Calculated properties

HSE06 gives Ti2Cu5Pd (space group I4/mmm) a N(E) within ~0.4 eV of E_F of 0.524 states/eV per atom, a spin polarization near E_F of 19.91 % and a highest spin magnetic moment among all atomic sites of 1.214 μ_B.
r2SCAN predicts that Pt2Si (space group I4/mmm) (-2.4% biaxial strain in the (100) plane) has a N(E) within ~0.2 eV of E_F of 0.277 states/eV per atom, an average Fermi velocity of 9.385 10⁵ m/s, a ΔE vs. the undeformed cell of 14.57 meV/atom and a ⟨σ_∥⟩ (tension positive) of -6.219 GPa.
PET-OMat-S (machine-learned potential) predicts that Cu3MoN4 (space group Pmn21) has a B_0 of 144 GPa.
PBEsol predicts that HfTi₂GeO₈ (space group P2/m) has a G_VRH of 111.9 GPa, a Young's modulus (Voigt–Reuss–Hill average) of 288.5 GPa, a ν_H of 0.289, an isotropic aggregate V_P of 7.805 km/s and a transverse acoustic velocity v_T in polycrystalline form of 4.252 km/s.
LDA predicts that MgPb₂Se₃ (space group P3̄m1) (+1.2% biaxial strain parallel to (0001)) has an electron band mass of 0.12 mₑ.
HISS predicts that TlInZnSiTe4 (space group I222) (+1% uniaxial strain along [100]) (remark: without LO-TO splitting) has an ω_max(Γ) of 371 cm^-1.
PBEsol gives RuPt₂ (space group P3̄m1) a N(E) within ~0.2 eV of E_F of 1.262 states/eV per atom, an average Fermi velocity of 4.225 10⁵ m/s, a free-carrier plasma energy averaged over all directions of 7.465 eV, a Drude plasma frequency for light polarized in the basal plane of 7.930 eV, a free-carrier plasma energy in the c direction of 6.436 eV and a ⟨ρλ⟩ (orientational average) of 5.012 10⁻¹⁶ Ω m².
PBEsol gives CsCl-type VRu (under uniaxial strain of +3% in the [111] direction) a cell volume per atom of 13.3 Å³/atom. Measurements on unstrained VRu (Pm-3m) find a volume of 13.50 Å³/atom (diffraction).
r2SCAN gives ordered Sn₀.₄Si₀.₆ (space group Imm2) (under 1.5 GPa) a N(E) within ~0.2 eV of E_F of 0.052 states/eV per atom.
HISS gives YVOSe₂ (space group C2/m) (under 2.5 GPa) a magnetic moment of 0.40 μ_B/atom.
SevenNet-l3i5 (machine-learned potential) predicts that TiWC (space group I4₁md) (remark: doubtful: it relaxed to a cell whose proportions differ from the given one's by over 8%) has a lowest q = 0 optical phonon frequency ν_opt (minus sign if imaginary) of 114.2 cm^-1.
LAK gives Sr2AuNi2 (space group Immm) (remark: doubtful: it includes the strain energy of another functional's geometry) a formation energy per atom of -0.16 eV per atom.
MACE-MPA-0 (machine-learned potential) gives VMoWS₄ (space group Cm) (remark: not the ground state) a formation energy per atom of -0.70 eV per atom.
HSE06 predicts that IrPt₂Ni (space group Pmmm) (remark: doubtful) has a lowest q = 0 optical phonon frequency ν_opt (minus sign if imaginary) of 86.11 cm^-1.
r²SCAN+D4 gives Al₃P₂As (space group I4̄m2) (+3% biaxial strain parallel to (001)) a cell volume per atom of 21.6 Å³/atom.
PBEsol gives LaCoIrGe₂ (space group I4̄m2) a N(E) within ~0.2 eV of E_F of 0.544 states/eV per atom, a G_VRH of 75.47 GPa, a Young's modulus (Voigt–Reuss–Hill average) of 190.9 GPa, an elastic tensor component C11 of 226.6 GPa, an elastic tensor component C12 of 96.23 GPa and an elastic tensor component C13 of 98.41 GPa.